Computed values

| Formula | Space group | System | Theory | Remark | Result | measured |
|---|---|---|---|---|---|---|
| CaPtGe | Pnma | wavelength: 633, thickness: 10 | DFT-PBEsol | - | smallest eigenvalue of the plasma frequency tensor 3.29 eV; reflectance (633 nm) 54 %; Q_LSP (−ε′/ε″) at 633 nm 0.21; lightness L* 74; CIE a* 9; b* (yellowness/blueness) 8 | - |
| cubic ZrGe | Fm-3m | element: Ge | PBEsol, harmonic | - | PBEsol rms displacement of Ge along one axis at 298 K 0.070 angstrom | - |
| rocksalt AgF | - | - | DFT (r2SCAN) | - | density 7.07 g/cm³; E_coh per atom 3.01 eV atom⁻¹; density of states at the Fermi energy 0.06 per eV per atom | density = 7.076 g/cm³ (293 K), cohesive energy = 136 kcal/mol (six-coordinate structure) |
| rhombohedral Pd₆Pt₉P₂ | R-3 | - | DFT (r2SCAN) | - | density 15.69 g/cm³; energy relative to competing phases 62 meV/atom; E_coh per atom 5.03 eV atom⁻¹; density of states at the Fermi energy 0.53 per eV per atom | - |
| tetragonal Ba₂NiPtN₂ | P4₂/mnm | - | DFT (r2SCAN) | - | density 7.81 g/cm³; E_coh per atom 4.66 eV atom⁻¹; density of states at the Fermi energy 0.354 per eV per atom | - |
| chalcopyrite AgAlSe₂ | - | - | DD-r2SCANH with spin-orbit coupling | - | calculated bandgap energy 2.75 eV | band gap = 2.7 eV (powder, diffuse reflectance) |
| La2ZnO4 | Cmce | - | DFT (r2SCAN) | - | magnetization M 0.00 Bohr magnetons per atom | - |
| Tl2WO3F2 | Pmm2 | - | DFT (r2SCAN) | - | magnetization M 0.00 Bohr magnetons per atom | - |
| monoclinic Ag₂GeBr₆ | C2/m | - | r2SCAN+rVV10 | - | magnetization M 0.00 Bohr magnetons per atom | - |
| cubic Ti₆CuAl | Pm-3 | - | DFT (r2SCAN) | - | density 4.91 g/cm³; energy relative to competing phases 56 meV/atom; E_coh per atom 4.59 eV atom⁻¹; density of states at the Fermi energy 0.94 per eV per atom | - |
| rhombohedral Li₄MgSb₂ | R-3m | - | DFT (r2SCAN) | - | E_form -0.68 eV atom⁻¹ | - |
| rhombohedral CdCN₂ | R-3m | - | hybrid DFT (HSE06) | - | calculated smallest direct gap 3.67 eV | - |
| monoclinic BaYAgS₃ | C2/m | - | DFT (r2SCAN) | - | calculated Kane energy at the minimum direct band gap 0.00 eV | - |
| orthorhombic Th₂O₂NF | Pmmn | - | DFT (r2SCAN) | - | volume 15.4 Å³/atom | - |
| tetragonal AlTaO₄ | I4₁md | temperature: 300 | Boltzmann equation in PET-MAD, on a structure that the potential relaxed and DFT didn't | - | orientationally averaged κph at T = 300 K from the BTE with MLIP force constants 10.47 W/mK; lattice thermal conductivity (LTC) along the highest-LTC direction, MLFF-based BTE, 300 K 13.25 W/mK; lattice thermal conductivity along the least conductive direction at 300 K (BTE, machine-learned potential) 9.08 W/mK; ratio of largest to smallest principal lattice thermal conductivity at 300 K from the phonon Boltzmann equation with a machine-learnt potential 1.46; direction-averaged LTC in the isotopically pure limit at 300 K (MLP-based phonon BTE) 10.47 W/mK; phonon ⟨Γ/ω⟩ at 300 K (MLIP, BTE) 1.9 % | AlTaO4 (C2/m): thermal conductivity = 3.9 W/(m K) (polycrystal, 94.5% dense, 298 K, laser flash with DSC heat capacity) |
| triclinic Nd₆Ti₈O₂₅ | P-1 | - | hybrid DFT (HSE06) | 4f levels left out | calculated smallest direct gap 3.84 eV | - |
| orthorhombic LuScNi₃B₆ | Amm2 | - | DFT (r2SCAN) | - | shear modulus G 149.7 GPa; Young's modulus E 363 GPa | - |
| rhombohedral Rb₃(PF₆)₂I | R-3c | - | r2SCAN+rVV10 | - | shear modulus G 3.1 GPa; Young's modulus E 8.7 GPa | - |
| rhombohedral Ba₃W₂O₉ | R-3c | - | DFT-PBEsol | - | volume 14.5 Å³/atom | volume = 14.80 Å³/atom (diffraction) |
| LiCa2Ta3O10 | I-4m2 | - | DFT (r2SCAN) | - | conduction-band effective mass 0.45 mₑ | - |
| orthorhombic NaSnCl₃ | Pna2₁ | - | r2SCAN+rVV10 | - | static relative permittivity 13.1 | - |
| delta-NH₄Br | - | - | hybrid DFT (HSE06) | - | calculated bandgap energy 5.50 eV | - |
| rhombohedral Li₂Y₂S₃ | R-3m | - | DFT-PBEsol | - | density 3.77 g/cm³; density of states at the Fermi energy 0.25 per eV per atom | - |
| orthorhombic TiCuSi | Pnma | - | r2SCAN+rVV10 | - | volume 13.5 Å³/atom | - |